Crystal  Space group  Case  Functional  Result  expt.
tetragonal ScZrBi  I4/mmm, tetragonal  -  DFT (PBE)  bulk modulus 74 GPa  -
tetragonal Pd3In2Bi4  P4/mmm, tetragonal  -  DFT (r2SCAN)  magnetization M 0.0 μ_B/atom  -
orthorhombic CsKP3  Fmmm, orthorhombic  gap: HSE06, wavelength: 589, thickness: 500  r2SCAN with independent particles and HSE06's gap, at long wavelengths  index of refraction n(λ → ∞) at the independent-particle level 2.47; static birefringence Δn (IPA) 0.611  -
monoclinic CsAlSbCl7  Cc, monoclinic  -  DFT (PBE)  ΔE_f -1.5 eV atom⁻¹  -
PbCd2O4  Pbam  -  r2SCAN+rVV10  atomic volume 13 A^3/atom  -
monoclinic Na2(OH)I  C2/m, monoclinic  -  DFT (PBE)  computed electronic band gap 3.4 eV  -
NaMg2PBr2  P-3m1  gap: G0W0, wavelength: 589, thickness: 500  G0W0@r2SCAN  one-shot GW gap E_g to which the spectrum is adjusted 4.04 eV  -
Mn12F23  Pmm2  -  r2SCAN+U+rVV10  ΔE_f -2.9 eV atom⁻¹  -
monoclinic YNbO4  P2/c, monoclinic  -  DFT (r2SCAN)  atomic volume 12 A^3/atom  YNbO4 (C2/c): volume = 12.36 Å³/atom (diffraction)
alpha-CsPbI3  Pm-3m  -  DFT (PBE)  computed direct gap E_g^dir 1.48 eV  -
Li8O(BO3)2  P-1  -  hybrid DFT (HSE06)  computed electronic band gap 6.3 eV  -
Mn(BF4)F  P-1  -  r2SCAN+U  maximum local magnetic moment 4.24 μB; saturation magnetic polarisation J_s 0.00 T; ferromagnetic stabilization energy relative to the lowest competing magnetic order -4.2 meV per magnetic atom  -
tetragonal MnInAs  P4/nmm, tetragonal  transition: Néel  PBE disordered spins, mean field  MFA antiferromagnetic ordering temperature T_N from disordered magnetic moments 1026 K  -
hexagonal LiBaVO4  P63, hexagonal  -  DFT (r2SCAN)  volumetric mass density 4.00 g/cm^3; E_compound − E_competing phases 36 meV per atom; cohesive energy 5.69 eV atom⁻¹  -
rhombohedral GaBO3  R-3c, rhombohedral  -  PET-OMAD, Reuss's bound at 300 K (on a structure that the potential relaxed and DFT didn't)  Reuss bulk modulus at room temperature from a machine-learning interatomic potential 191 GPa  -
triclinic GaGeI5  P-1, triclinic  -  r2SCAN+D4  atomic volume 41 A^3/atom  -